First-principles data

Within r2SCAN meta-GGA, BaRuIrSi2 (I-4m2) is found to have an absorption cross section per unit volume of a small sphere in water from 400 to 700 nm of 17 μm²/μm³ and an absorption cross section per unit volume of a small sphere in water from 700 to 1350 nm of 6.9 μm²/μm³.

Within r2SCAN meta-GGA, Ti2Ta3Nb2 (C2/m) (remark: metallic, and in good metals electrons carry most of the heat) is found to have a Pugh ratio (K/G) of 3.63, a speed of longitudinal sound waves of 4.55 km s⁻¹, a vt of 2.04 km s⁻¹, a Debye velocity of 2.30 km s⁻¹, a Debye temperature of 263 K and a minimal lattice thermal conductivity (k_min) of 0.70 W/(m·K).

RhPd5 (P4/mmm) was studied in r2SCAN meta-GGA, where its intraband plasma frequency equals 6.30 eV, its RMS Fermi velocity equals 4.53 ×10⁵ m/s, its electrical resistivity times electron MFP equals 7.03 ×10⁻¹⁶ Ω m², its minimum plasma frequency equals 5.87 eV, its maximum plasma energy ħω_p equals 6.50 eV and its resistivity × MFP along the best axis equals 6.36 ×10⁻¹⁶ Ω m².

The 119Sn Mössbauer spectrum of Sr3Ru2Sn7 (Cmmm) was studied in r2SCAN meta-GGA, where its ⟨δ⟩ relative to CaSnO3 or SnO2 equals 2.13 mm/s.

Within r2SCAN meta-GGA, Hf4GaC2As (P-6m2) is found to have an electron occupation of the 5d subshell per hafnium atom of 2.9, an electron occupation of the 4s subshell per gallium atom of 1.2, a normalized first moment of the occupied Ga 4s projected density of states about EF of -5.94 eV, an electron occupation of the 4p subshell per gallium atom of 2.2, a normalized first moment of the occupied Ga 4p projected density of states about EF of -2.10 eV and an electron occupation of the 2p subshell per carbon atom of 3.3.

Sc4PN2 (Cmcm) was studied in r2SCAN meta-GGA, where its formation enthalpy equals -1.7 eV per atom.

Ca5PaN5 (C2/m) was studied in r2SCAN meta-GGA, where its electron effective mass m* equals 0.49 m_0.

Within r²SCAN+rVV10, SrTi8S16 (P-3m1) is found to have a N_4d(EF) of Sr in states/(eV·Sr atom) of 0.065, a N_3d(EF) of Ti in states/(eV·Ti atom) of 1.06 and a N_3p(EF) of S in states/(eV·S atom) of 0.10.

Within r2SCAN meta-GGA, Ni5CuAl6 (Cmmm) (remark: metallic, and in good metals electrons carry most of the heat) is found to have a Pugh ratio (K/G) of 2.06, a speed of longitudinal sound waves of 6.82 km s⁻¹, a vt of 3.70 km s⁻¹, a Debye velocity of 4.13 km s⁻¹, a Debye temperature of 538 K and a minimal lattice thermal conductivity (k_min) of 1.5 W/(m·K).

Within r2SCAN meta-GGA, LiBaPuO3 (P21/m) is found to have an unsigned on-site spin magnetic moment (Pu, w/ SOC) of 4.12 μ_B.

Rb4Pu3ZrS8 (R-3m) was studied in r²SCAN+rVV10, where its calculated electronic band gap Eg with SOC included equals 0.00 eV.

As measured, C20H8Br2O2 (P21/c) has a volume of 11.60 Å³/atom (300 K, diffraction). Within r²SCAN+rVV10, C20H8Br2O2 (P21/c) is found to have a volume of 11 Å³/atom.